Simulation summary

PBEsol run on orthorhombic NiCo2Si6 [Immm] finished: volume = 13 Å³ per atom
AM05 run on matlockite-type BaFCl [P4/nmm], +1% uniaxial strain along [110] finished: volume = 24 Å³ per atom; vs expt.: unstrained BaFCl (P4/nmm): volume = 23.25 Å³/atom (diffraction)
r2SCAN+D3(BJ) run on monoclinic copper diselenite [C2/c], biaxial ε∥ = +0.75%, (010) plane (remark: not the ground state) finished: volume = 14 Å³ per atom; vs expt.: unstrained CuSe2O5 (C2/c): volume = 13.97 Å³/atom (292 K, diffraction)
r2SCAN run on trigonal Ga4N3P [P3m1] finished: volume = 13 Å³ per atom
MACE-MPA-0 (machine-learned potential) run on Ge2HfTiO6 [I4mm], at 6 GPa finished: volume = 13 Å³ per atom
rVV10 run on cubic zirconium ditelluride [Pa-3] finished: volume = 31 Å³ per atom
PBE run on antiperovskite AlLa3N finished: volume = 27 Å³ per atom
PBE run on monoclinic Co3RuSi8 [C2/m], at p = 10 GPa finished: volume = 13 Å³ per atom
PET-OMAD-S (machine-learned potential) run on wurtzite AlN [P63mc], at 3 GPa finished: volume = 10 Å³ per atom; vs expt.: AlN (P63mc) at ambient pressure: volume = 10.43 Å³/atom (diffraction)
PET-MAD-S 1.6 (machine-learned potential) run on trigonal Cd2SrAs2 [P-3m1] finished: volume = 26 Å³ per atom
PBE run on rhombohedral Zn5CdMg2O8 [R3m], biaxial ε∥ = +1.5%, (0001) plane finished: volume = 13 Å³ per atom
PET-OMAD-S (machine-learned potential) run on CaNb2O6 [P42/mnm] finished: volume = 12 Å³ per atom; vs expt.: CaNb2O6 (Pbcn): volume = 12.41 Å³/atom (diffraction)
PET-OMat-S (machine-learned potential) run on tetragonal Al7Cu3Ir2Ru2 [P4mm] finished: volume = 13 Å³ per atom
PBEsol run on tetragonal Nb2LaAgO7 [I-4m2], at p = 2.5 GPa finished: volume = 14 Å³ per atom; vs expt.: Nb2LaAgO7 (I41/acd) at ambient pressure: volume = 14.63 Å³/atom (diffraction)
LDA run on cubic Au3NaS2 [Fd-3m] finished: volume = 19 Å³ per atom
LDA run on tetragonal ScMgTe2I [I-4m2] finished: volume = 32 Å³ per atom